Within PBEsol0, Ga6Se7 in #11 (2 GPa) (remark: doubtful) is found to have a calculated smallest direct gap of 1.096 eV.
Within HSE06, β-Y2Si2O7 in C2/m (+1% uniaxial strain along [001], other dimensions held) is found to have a calculated smallest direct gap of 6.525 eV.
Within LDA, GaRbO2 in #227 (biaxially strained by +1% in the (001) plane) is found to have a calculated smallest direct gap of 2.419 eV.
Within rSCAN, KSrVO4 (potassium strontium vanadate) in #62 (+3% (100) biaxial strain, out-of-plane dimension fixed) is found to have a calculated smallest direct gap of 4.101 eV.
Ti3SrBa2O9 in #6 was studied in HSEsol, where its calculated smallest direct gap equals 3.847 eV.
Within GGA-PBE, RuSe2 in Pnnm is found to have a calculated smallest direct gap of 1.210 eV.
GeSi2O6 in #21 (uniaxial strain ε = +1.5% along [001]) was studied in HSE06@PBE, where its calculated smallest direct gap equals 6.708 eV.
Experiment gives HfO2 (P21/c) a smallest direct gap of 5.61 eV (monoclinic, powder, 300 K, diffuse reflectance). monoclinic HfO2 in P21/c was studied in HSE06, where its calculated smallest direct gap equals 5.650 eV.
Within GW (G0W0 from PBE), AlGaN2 in #156 (-2.4% (11-20) biaxial strain, out-of-plane dimension fixed) is found to have a calculated smallest direct gap of 4.264 eV.
In experiments on unstrained BaTiO3 (tetragonal, P4mm), the smallest direct gap is 3.05 eV (single crystal, 298 K, from k^2 extrapolation, optical absorption edge). Within GW (G0W0 from LDA), rhombohedral BTO (biaxially strained by -1.2% in the (0001) plane) is found to have a calculated smallest direct gap of 4.501 eV.
SnSi5 in P3m1 was studied in PBE0 (remark: doubtful: the step to a band edge, which was taken from another method's bands, may not hold here), where its calculated smallest direct gap equals 1.691 eV.
Experiment gives unstrained MoWSe4 (alloy, P63/mmc) a smallest direct gap of 1.56 eV (optical absorption at room temperature). Within LDA, MoWSe4 in #51 (biaxially strained by +1% in the (100) plane) is found to have a calculated smallest direct gap of 1.084 eV.
Rb2PtF6 (rubidium hexafluoroplatinate(IV)) in #164 was studied in PBE0@PBE, where its calculated smallest direct gap equals 5.511 eV.
Within GW (G0W0 from PBE), wurtzite SiGe in P63mc (-1.6% biaxial strain in the (0001) plane) is found to have a calculated smallest direct gap of 1.220 eV.
Within MS2, Zr3Si3N8 in #6 (in the Ge3Si3N8 lattice) is found to have a calculated smallest direct gap of 2.218 eV.
Sc3InN4 in #65 was studied in PBE0, where its calculated smallest direct gap equals 2.578 eV.